DFT results

Within HSE06+D3, alpha-SnSe [Pnma] is found to have a computed lowest direct bandgap of 0.90 eV. Experiment gives it a smallest direct gap of 1.06 eV (orthorhombic layered, single crystal, 300 K, spectroscopic ellipsometry). Within CAM-B3LYP, Sn2ZnSr2OS6 [P-42_1m] (structure from r2SCAN relaxation) is found to have a computed lowest direct bandgap of 5.90 eV. Experimentally, it has a band gap of 3.52 eV. bunsenite (nickel(II) oxide) (structure from r2SCAN with a Hubbard U correction) was studied in PBE0, where its computed lowest direct bandgap equals 5.76 eV. In experiments on NiO (R-3m), the band gap is 4.0 eV (powder, O K-edge x-ray emission and absorption). chalcopyrite silver aluminium telluride (structure relaxed with r2SCAN+rVV10) was studied in r2SCAN0, where its computed lowest direct bandgap equals 3.06 eV. In the lab, AgAlTe2 (I-42d) shows a band gap of 2.27 eV (300 K, room-temperature measurement quoted from Tell et al.). Within r2SCAN0, pyrite-type OsS2 [Pa-3] is found to have a computed lowest direct bandgap of 2.46 eV. Within r2SCAN0, Sn2ZnK2Se6 [P4/ncc] (structure relaxed with r2SCAN+rVV10) is found to have a computed lowest direct bandgap of 3.44 eV. Within HSE, orthorhombic potassium sulphate is found to have a computed lowest direct bandgap of 7.14 eV. Within r2SCANh, chalcopyrite manganese germanium diarsenide (structure from r2SCAN relaxation) is found to have a computed lowest direct bandgap of 1.98 eV. KYTe2O6 [Pnma] (structure from r2SCAN relaxation) was studied in G0W0@r2SCAN, where its computed lowest direct bandgap equals 5.29 eV. Within B3LYP, Sn3ZnCs2Se8 [P2_12_12_1] (remark: it relaxed far from the starting structure) is found to have a computed lowest direct bandgap of 2.58 eV. Measurements on Sn3ZnCs2Se8 (P212121) find a band gap of 2.12 eV (orthorhombic). sulvanite copper niobium selenide was studied in PBE0, where its computed lowest direct bandgap equals 3.50 eV. Experiment gives it a smallest direct gap of 2.45 eV (powder, optical absorption). Within B3LYP, RbCaF3 (rubidium calcium fluoride) [Pm-3m] is found to have a computed lowest direct bandgap of 8.85 eV. As measured, it has a band gap of 10.8 eV (perovskite, impurity luminescence excitation spectrum). ZnNa2Ge2S6 [Cc] was studied in revTPSS, where its computed lowest direct bandgap equals 2.51 eV. Experimentally, it has a band gap of 3.25 eV. Within vdW-DF3-opt2, cubic gallium(III) phosphide is found to have a computed lowest direct bandgap of 1.59 eV. In the lab, it shows a smallest direct gap of 2.78 eV (298 K, at zone centre). Within DD-r2SCANH, B4C (boron carbide) [Cm] (structure from r2SCAN relaxation) is found to have a computed lowest direct bandgap of 4.40 eV. As measured, B4C (R-3m) has a band gap of 2.09 eV (boron carbide, exact stoichiometry not stated; later revised value). chalcopyrite cadmium germanium phosphide (structure from r2SCAN relaxation) was studied in G0W0@PBE, where its computed lowest direct bandgap equals 1.44 eV. Experiment gives it a band gap of 1.7 eV (single crystal, absorption edge and electroreflectance). Bi2ZnB2O7 (bismuth zinc oxyborate) [Pba2] was studied in AM05, where its computed lowest direct bandgap equals 2.71 eV. Within revPBE, SnGeS3 [P2_1/c] (remark: it relaxed far from the starting structure) is found to have a computed lowest direct bandgap of 1.97 eV. Measurements on it find a band gap of 2.23 eV. Within r2SCAN0, Cs2CuCl4 (cesium tetrachlorocuprate(II)) [Pnma] is found to have a computed lowest direct bandgap of 3.94 eV. Within r2SCAN0, Ga2SnGeS6 [Fdd2] is found to have a computed lowest direct bandgap of 3.04 eV. TlCl (thallium(I) chloride) [Pm-3m] (structure relaxed with r2SCAN+rVV10) was studied in LAK, where its computed lowest direct bandgap equals 2.71 eV. As measured, it has a smallest direct gap of 3.41 eV (CsCl structure, 4.2 K, X6+ to X6-). OsCa3LiO6 [R-3c] was studied in BLYP, where its computed lowest direct bandgap equals 0.83 eV. Within r2SCAN0, RbY(TeO3)2 [Pnma] is found to have a computed lowest direct bandgap of 5.32 eV. Within PBE0, tetragonal magnesium fluoride is found to have a computed lowest direct bandgap of 10.16 eV. In experiments on MgF2 (P42/mnm), the band gap is 12.0 eV.